Computed values

- monoclinic Al₆P₅As (C2, #5): DSH calculated band gap 2.40 eV
- PtNi5 (P-3m1), (10-10) surface, 8.9 Å film: HSE06 calculated band gap 0.00 eV
- (110) tetragonal WMo₂Cr surface (P4/mmm, #123), 6.5 Å thick layer: r²SCAN+rVV10 calculated band gap 0.00 eV
- DyS (Fm-3m), (110) surface, 3.9 Å film: r2SCAN (remark: not the ground state) calculated band gap 0.00 eV
- (100) tetragonal CaRuCoAs₂ surface (I4̄m2, #119), 5.9 Å thick layer: r2SCAN calculated band gap 0.00 eV
- monoclinic Sr₂Pb₄Te₃Se₃ (C2/m, #12): PBEsol calculated band gap 0.67 eV
- (100) orthorhombic Ga₂PAs surface (Pca2₁, #29), 10.2 Å thick layer: HSE06 calculated band gap 1.51 eV; vs observed: bulk Ga2PAs (alloy, F-43m): band gap 2.0 eV (300 K)
- monoclinic Y₂CoPdC (C2/m, #12): r2SCAN calculated band gap 0.00 eV
- (100) orthorhombic LaRhSn₂ surface (Cmcm, #63), 11.3 Å thick layer: HSE06 calculated band gap 0.00 eV
- NiPt3Ag2Cu2Al8 (Fmm2): r2SCAN calculated band gap 0.00 eV
- (100) monoclinic BaPt₂GeBi surface (P2₁/m, #11), 4.8 Å thick layer: HISS calculated band gap 0.00 eV
- (110) monoclinic BaO₆Br₂ surface (C2/c, #15), 12.3 Å thick layer: HSE06 calculated band gap 5.98 eV
- orthorhombic BaCaCdPAs (Cmc2₁, #36): HSEsol calculated band gap 1.45 eV
- monoclinic Mg₂Y₂Rh₄SnSi₃ (Cm, #8): HSE06 calculated band gap 0.00 eV
- orthorhombic Cu₄Zn₂SnGeSe₈ (Amm2, #38): LAK calculated band gap 0.22 eV
- (100) monoclinic thallium hexafluoroantimonate surface (C2/m, #12), 15.3 Å thick layer: HSE12s calculated band gap 5.40 eV
- monoclinic Fe₂Co₃Pd₂ (C2/m, #12): LDA calculated band gap 0.00 eV
- tetragonal Mn₂Ge (I4/mmm, #139): PBEsol+SOC calculated band gap 0.00 eV
- Fe₂Pd₆Ag, (001) slab, ca. 8 Å thick, in the ordered crystal's own setting, outermost Fe sites occupied by Co: PBEsol calculated band gap 0.00 eV
- (112̄0) rhombohedral BaAu₃Si surface (R3m, #160), 6.8 Å thick layer: PBEsol calculated band gap 0.00 eV
- (001) orthorhombic VPtB surface (Cmcm, #63), 7.3 Å thick layer: PBEsol calculated band gap 0.00 eV
- monoclinic La₈P₄S₃ (C2/m, #12): BEEF-vdW calculated band gap 0.00 eV
- LaSb (P4/mmm), (110) surface, 17.5 Å film: optB86b-vdW calculated band gap 0.00 eV; vs observed: bulk LaSb (NaCl type, Fm-3m): band gap 0 eV (a metal, no gap)
- monoclinic Mg₂Cd₄S₄TeSe (Cm, #8): B1WC calculated band gap 1.34 eV